Cd₆S₅Se [#8]
functional: MACE-MPA-0 (machine-learned potential)
shear modulus (VRH average): 14.62 GPa
Young's modulus (Voigt–Reuss–Hill average): 39.88 GPa

In3Ga3NSb5 [Cm]
functional: PET-OMAD-S (machine-learned potential)
shear modulus (VRH average): 22.99 GPa
Young's modulus (Voigt–Reuss–Hill average): 60.02 GPa

ZnCdNCl [#156]
functional: PET-OMat-S+D3(BJ) (machine-learned potential)
shear modulus (VRH average): 7.91 GPa
Young's modulus (Voigt–Reuss–Hill average): 22.48 GPa
c11: 82.51 GPa
c12: 68.15 GPa
c13: 20.42 GPa
c33: 64.09 GPa

InTe [#58]
functional: GGA-PBEsol
remark: doubtful
shear modulus (VRH average): 16.46 GPa
Young's modulus (Voigt–Reuss–Hill average): 42.04 GPa
ν (Hill average): 0.277
isotropic aggregate VP: 2.820 km s⁻¹
polycrystalline transverse sound velocity: 1.566 km s⁻¹
elastic-constant Debye temperature TD: 167.1 K
experimental value: InTe (I4/mcm): Debye temperature 169 K (single crystal, calorimetric, T^3 term of the specific heat)

A-type Sc₂O₃
functional: PET-OMat-S+D3(BJ) (machine-learned potential)
remark: doubtful: the cell is unstable against strain in DFT
shear modulus (VRH average): 38.64 GPa
Young's modulus (Voigt–Reuss–Hill average): 108.1 GPa
c11: 290.3 GPa
c12: 167.2 GPa
c13: 129.2 GPa
c33: 207.8 GPa
experimental value: Sc2O3 (Ia-3): shear modulus 90.52 GPa (sonic resonance), Young's modulus 225 GPa (ceramic)

TaAlCa₂O₆ [#123]
functional: DFT-LDA
shear modulus (VRH average): 112.4 GPa
Young's modulus (Voigt–Reuss–Hill average): 284.6 GPa
c11: 441.4 GPa
c12: 94.56 GPa
c13: 100.9 GPa

VTi₃O₈ [#8]
functional: GGA-PBEsol
shear modulus (VRH average): 63.92 GPa
Young's modulus (Voigt–Reuss–Hill average): 172.9 GPa
max. atomic spin moment ms: 0.655 μB

ZrCs₂I₆ [#225]
functional: r2SCAN meta-GGA
shear modulus (VRH average): 5.57 GPa
Young's modulus (Voigt–Reuss–Hill average): 14.11 GPa
c11: 15.13 GPa
c12: 7.61 GPa
c44: 7.25 GPa

KCl
functional: PET-OMat-S (machine-learned potential)
shear modulus (VRH average): 9.40 GPa
Young's modulus (Voigt–Reuss–Hill average): 23.96 GPa
c11: 37.38 GPa
c12: 7.91 GPa
c44: 6.90 GPa
ν (Hill average): 0.275
experimental value: shear modulus 9.5 GPa (rock salt, 295 K, Hill average from single-crystal elastic constants, ultrasonic pulse), Young's modulus 24 GPa (298 K, forged single crystal), C11 40.69 GPa (cubic, single crystal, 298 K), C12 6.6 GPa (single crystal, 300 K), C44 6.25 GPa (rocksalt), Poisson's ratio 0.27 (cubic, polycrystal, 293 K)

SnC₇ [#215]
functional: GGA-PBE
shear modulus (VRH average): 195.2 GPa
Young's modulus (Voigt–Reuss–Hill average): 470.1 GPa
c11: 502.6 GPa
c12: 145.8 GPa
c44: 207.3 GPa

NbMnIrNi [Pmm2]
functional: MACE-MPA-0 (machine-learned potential)
shear modulus (VRH average): 81.88 GPa
Young's modulus (Voigt–Reuss–Hill average): 214.6 GPa

TiHfMgO₅ [#38]
functional: SevenNet-0 (machine-learned potential)
shear modulus (VRH average): 59.34 GPa
Young's modulus (Voigt–Reuss–Hill average): 157.1 GPa
ν (Hill average): 0.324
isotropic aggregate VP: 6.469 km s⁻¹
polycrystalline transverse sound velocity: 3.303 km s⁻¹
elastic-constant Debye temperature TD: 473.2 K

Sn₂CoAu [#156]
functional: PET-OMat-S (machine-learned potential)
shear modulus (VRH average): 31.59 GPa
Young's modulus (Voigt–Reuss–Hill average): 84.81 GPa
c11: 113.9 GPa
c12: 69.31 GPa
c13: 73.21 GPa
c33: 160.8 GPa

Zr₂SSe₃ [#164], P3̄m1 chemical order, 25% hetero-pairs
functional: GFN1-xTB (tight binding)
remark: doubtful: it relaxed to a cell whose proportions differ from the given one's by over 8%
shear modulus (VRH average): 16.26 GPa
Young's modulus (Voigt–Reuss–Hill average): 43.16 GPa
maximum zone-centre vibrational frequency of the computational cell: 254.8 cm-1
relative energy E_rel (reference: P3m1 ordering): -0.197 meV per atom

sc As
functional: PET-MAD-S 1.6 (machine-learned potential)
shear modulus (VRH average): 27.76 GPa
Young's modulus (Voigt–Reuss–Hill average): 73.88 GPa
c11: 159.0 GPa
c12: 29.65 GPa
c44: 14.45 GPa
experimental value: As (R-3m): Young's modulus 39 GPa

AlFeLa₂O₆ [#123]
functional: CHGNet 0.3.0 (machine-learned potential)
shear modulus (VRH average): 80.05 GPa
Young's modulus (Voigt–Reuss–Hill average): 208.0 GPa
c11: 280.2 GPa
c12: 127.7 GPa
c13: 119.8 GPa
c33: 260.4 GPa

Hf2ZrCN2 [P-3m1]
functional: PET-OMat-S (machine-learned potential)
shear modulus (VRH average): 150.0 GPa
Young's modulus (Voigt–Reuss–Hill average): 372.4 GPa
c11: 437.6 GPa
c12: 134.0 GPa
c13: 153.5 GPa
c33: 405.9 GPa

SnSiO₄ [#216]
functional: PBEsol+U
shear modulus (VRH average): 22.20 GPa
Young's modulus (Voigt–Reuss–Hill average): 62.41 GPa
c11: 124.9 GPa
c12: 102.7 GPa
c44: 35.16 GPa

trigonal Te [#152]
functional: GGA-PBE
shear modulus (VRH average): 14.75 GPa
Young's modulus (Voigt–Reuss–Hill average): 35.83 GPa
c11: 29.01 GPa
c12: 6.91 GPa
c13: 20.01 GPa
experimental value: shear modulus 16.7 GPa (A8), Young's modulus 41 GPa, C11 32.7 GPa (trigonal, single crystal), C12 8.6 GPa (trigonal, adiabatic), C13 25 GPa (single crystal, 295 K, sound velocity)

ZrSnBa₂O₆ [#123]
functional: GGA-PBEsol
shear modulus (VRH average): 96.80 GPa
Young's modulus (Voigt–Reuss–Hill average): 241.1 GPa
ν (Hill average): 0.245
isotropic aggregate VP: 6.531 km s⁻¹
polycrystalline transverse sound velocity: 3.794 km s⁻¹

Mg₂SrP₂ [#164]
functional: GGA-PBE
shear modulus (VRH average): 40.98 GPa
Young's modulus (Voigt–Reuss–Hill average): 98.30 GPa
c11: 109.9 GPa
c12: 32.16 GPa
c13: 26.99 GPa

AlGaPSb [#25]
functional: DFT-LDA
shear modulus (VRH average): 38.85 GPa
Young's modulus (Voigt–Reuss–Hill average): 98.58 GPa

AlInPAs [#156]
functional: PBE+D3
shear modulus (VRH average): 33.54 GPa
Young's modulus (Voigt–Reuss–Hill average): 85.88 GPa
c11: 111.7 GPa
c12: 44.62 GPa
c13: 33.63 GPa

PbSnSi₂O₈ [#47]
functional: MACE-MPA-0 (machine-learned potential)
shear modulus (VRH average): 110.2 GPa
Young's modulus (Voigt–Reuss–Hill average): 281.6 GPa